DFT results

Calculations on LaLu2AlO6 (space group Pmn21) with r2SCAN meta-GGA yield a lattice parameter a of 8.495 Å, a length of lattice vector b of 5.591 Å, a unit-cell parameter c of 5.568 Å, a crystallographic density D<sub>x</sub> of 7.682 g/cc and an average nearest-neighbor distance of 1.986 Å. Calculations on 4H-ZnSe (+2.4% biaxial strain in the (0001) plane) with DFT (PBEsol) yield a theoretical bandgap energy of 1.04 eV. Experiment gives unstrained ZnSe (F-43m) a band gap of 2.69 eV. With MACE-MPA-0 (machine-learned potential), we obtain for HfSnS<sub>4</sub> (space group Pc) a formation enthalpy of -0.80 eV per atom. Calculations on AlB2-type YB<sub>2</sub> with r2SCAN meta-GGA yield an elastic-constant Debye temperature T<sub>D</sub> of 795.4 K. With DFT (PBE), we obtain for SrFe<sub>3</sub>Si<sub>2</sub> (space group Imma) a largest on-site spin moment of 1.810 μ_B. With DFT-LDA, we obtain for Ge<sub>2</sub>SiN<sub>4</sub> (space group Imma) (+3.6% shear strain between [001] and [100]) (remark: doubtful) a directional harmonic mean hole mass ⟨1/m<sub>h</sub>*⟩⁻¹ of 0.913 mₑ. With DFT (PBEsol), we obtain for MgHg3Zn4S8 (space group Pm) (+1.5% uniaxial strain along [100]) a longest center-to-vertex distance in the Zn coordination polyhedron of 2.412 Å and a ⟨ε<sub>⊥</sub>⟩ of -0.498 %. Calculations on NbP (space group I4<sub>1</sub>md) (-4.5% biaxial strain in the (100) plane) with DFT (PBE) yield an E<sub>strained</sub> − E<sub>unstrained</sub> of 65.27 meV atom⁻¹ and a direction-averaged in-plane stress σ<sub>ip</sub> (positive for tension) of -15.12 GPa. With DFT (PBEsol), we obtain for Ga<sub>2</sub>Al<sub>2</sub>Sb<sub>3</sub>P (space group P3m1) (-1.5% biaxial strain in the (0001) plane) an ε<sub>⊥</sub> (normal to the (0001) plane) of 0.724 %. Calculations on Co<sub>4</sub>B<sub>3</sub> (space group C2/c) (-3% uniaxial strain along [010]) with PET-OMat-S (machine-learned potential) yield a mean atomic volume of 8.2 Å3/atom. Calculations on BiAlO<sub>3</sub> (space group I4/mcm) with SCAN yield a mean atomic volume of 10.6 Å3/atom. With DFT (PBEsol), we obtain for Cd<sub>3</sub>S<sub>2</sub>Se (space group P3m1) (+1% uniaxial strain along [0001]) a mean atomic volume of 26.0 Å3/atom. With DFT (PBEsol), we obtain for cubic Laves phase SrPd<sub>2</sub> (space group Fd-3m) a mean atomic volume of 19.6 Å3/atom. Experimentally, SrPd2 (Fd-3m) has a volume of 19.77 Å³/atom (diffraction). Calculations on CdSnS<sub>2</sub> (space group P-6m2) with DFT (PBE) (remark: doubtful: it includes the strain energy of another functional's geometry) yield a formation enthalpy of -0.31 eV per atom. Calculations on Al<sub>4</sub>PAs<sub>2</sub>Sb (space group Cm) with DFT (PBE) yield a mean atomic volume of 24.7 Å3/atom. Calculations on cubic BaSnO<sub>3</sub> (+1.5% uniaxial strain along [110]) with DFT (PBEsol) yield a crystallographic density D<sub>x</sub> of 7.144 g/cc, an average nearest-neighbor distance of 2.232 Å, a shortest center-to-vertex distance in the O coordination polyhedron of 2.055 Å, a longest center-to-vertex distance in the O coordination polyhedron of 2.074 Å and a ⟨ε<sub>⊥</sub>⟩ of -0.341 %. Measurements on unstrained BaSnO3 (Pm-3m) find a density of 7.24 g/cm³. Calculations on MgSnO<sub>2</sub> (space group P4/nmm) with DFT (PBE) yield a directional harmonic mean hole mass ⟨1/m<sub>h</sub>*⟩⁻¹ of 1.033 mₑ. With DFT-LDA, we obtain for NbS (space group P-6m2) a density of states N(E) averaged over approximately E<sub>F</sub> ± 0.2 eV of 0.580 states/eV per atom and an avg. Fermi velocity v<sub>F</sub> of 5.945 10⁵ m/s. With DFT (PBEsol), we obtain for SnGeSi<sub>2</sub>O<sub>8</sub> (space group Pm) a directional harmonic mean hole mass ⟨1/m<sub>h</sub>*⟩⁻¹ of 1.370 mₑ. With DFT-LDA, we obtain for Al<sub>2</sub>B<sub>2</sub>N<sub>3</sub>As (space group P-6m2) a theoretical min. direct gap of 0.557 eV. Calculations on Ta<sub>2</sub>O<sub>5</sub> (space group Cm) with r2SCAN meta-GGA yield a shortest center-to-vertex distance in the Ta coordination polyhedron of 1.861 Å and a longest center-to-vertex distance in the Ta coordination polyhedron of 2.301 Å. With Vashishta (force field), we obtain for 8H-SiC (space group P63mc) (-1% uniaxial strain along [1-100]) a mean atomic volume of 10.3 Å3/atom. Measurements on unstrained SiC (8-layer polytype, P63mc) find a volume of 10.34 Å³/atom (diffraction). Calculations on NbSiC2 (space group P3m1) with DFT (PBE) yield a formation enthalpy of 0.00 eV per atom. Calculations on Ti<sub>2</sub>CN (space group P4/mmm) (+1% biaxial strain in the (001) plane) with DFT (PBE) yield a density of states at the Fermi energy of 0.336 states/eV per atom, an avg. Fermi velocity v<sub>F</sub> of 5.786 10⁵ m/s, an E<sub>strained</sub> − E<sub>unstrained</sub> of 3.911 meV atom⁻¹ and a direction-averaged in-plane stress σ<sub>ip</sub> (positive for tension) of 5.909 GPa.